trigonal ordered Ta<sub>0.5</sub>Nb<sub>0.5</sub>N (10-10) [P-3m1], slab thickness = 5.0 Å; DFT-PBEsol; work function 4.4 eV
cubic RuVSi (110) [F-43m], slab thickness = 8.0 Å; DFT-PBE; work function 3.9 eV
L12 PdFe<sub>3</sub> (111), slab thickness = 4.3 Å; DFT-PBE; work function 4.7 eV
tetragonal Pd<sub>4</sub>Se (001) [P-42<sub>1</sub>c], slab thickness = 11.3 Å; r²SCAN+rVV10; work function 4.8 eV
epsilon-Ti2N [P42/mnm], (100) surface, 7.4 Å film; DFT (LDA); work function 2.7 eV
SrMg2CO, (11-20) film, about 8 Å thick (on the ordered crystal's own axes); DFT-PBEsol; work function 2.9 eV
FeSe, thin (10-10)-oriented layer, thickness of about 10 Å, with substitution of the outermost Se by Te; DFT-PBE; work function 4.6 eV
monoclinic PtPdNa<sub>4</sub>As<sub>4</sub> (100) [C2/m], slab thickness = 13.6 Å; PW91; work function 2.2 eV
cubic MoSi (001) [P2<sub>1</sub>3], slab thickness = 9.7 Å; optB86b-vdW; work function 4.3 eV
orthorhombic Ta<sub>3</sub>CN<sub>2</sub> (010) [Amm2], slab thickness = 18.5 Å; DFT-PBE; work function 4.4 eV
orthorhombic NbTiO<sub>4</sub> (100) [Cmmm], slab thickness = 6.7 Å; DFT-PBE; work function 4.7 eV
NiSi, thin (001)-oriented layer, thickness of about 8 Å, with substitution of the outermost Si by Ge; revPBE; work function 4.4 eV
tetragonal ordered W<sub>0.5</sub>Mo<sub>0.5</sub>Si<sub>2</sub> (110) [P4/mmm], slab thickness = 6.8 Å; DFT-PBE; work function 4.2 eV
tetragonal ordered CuS<sub>0.5</sub>Te<sub>0.5</sub> [P4mm], 2D sheet, 2-layer; DFT (LDA) (remark: doubtful); work function 6.3 eV
TaS<sub>2</sub>, In<sub>Ta</sub> center in a sheet, x_In = 14.3%; DFT-PBE (remark: doubtful: differences from other cells or methods may come from unequal k-meshes, smearings or other settings); work function 5.3 eV
body-centered cubic Ta (111), slab thickness = 3.8 Å; DFT (LDA); work function 4.3 eV; vs measured: work function 4 eV (bcc, single crystal, (111) face, thermionic emission)
Rh [Fm-3m], (110) surface, 4.0 Å film; DFT-PBEsol; work function 4.5 eV; vs measured: work function 4.8 eV ((110) face)
TiN (110), slab thickness = 6.0 Å; WC; work function 3.1 eV; vs measured: TiN (Fm-3m): work function 3.74 eV
trigonal FeCrSeTe (11-20) [P3m1], slab thickness = 7.7 Å; DFT-PBEsol; work function 4.5 eV
C11b NbSi<sub>2</sub> (001) [I4/mmm], slab thickness = 4.1 Å; DFT-PBEsol; work function 4.4 eV; vs measured: NbSi2 (P6222): work function 4.2 eV
Sn4Ge3 [C2/m], (001) surface, 18.5 Å film; DFT-PBEsol; work function 4.1 eV
rhombohedral BiAgPCl [R3m], 2D sheet, 2-layer; PBEsol+D3 (remark: doubtful); work function 3.5 eV
trigonal ordered W<sub>0.5</sub>Mo<sub>0.5</sub>N (11-20) [P3m1], slab thickness = 7.3 Å; DFT (r2SCAN); work function 4.1 eV
L12 Cu<sub>3</sub>Au (111) [Pm-3m], slab thickness = 4.3 Å; DFT-PBEsol; work function 5.1 eV